C10H5ClO3 (P-1): calculated and measured properties

Volume. Calculations give 11.14 Å³/atom with HSE06+D3, 10.66 Å³/atom with r2SCAN+D3(BJ), 10.67 Å³/atom with rVV10, 10.79 Å³/atom with r2SCAN+D3(BJ)-ATM and 10.49 Å³/atom with r2SCAN+rVV10. In the lab it is 10.95 Å³/atom (100 K, diffraction), 11.05 Å³/atom (100 K, diffraction) and 10.99 Å³/atom (100 K, diffraction).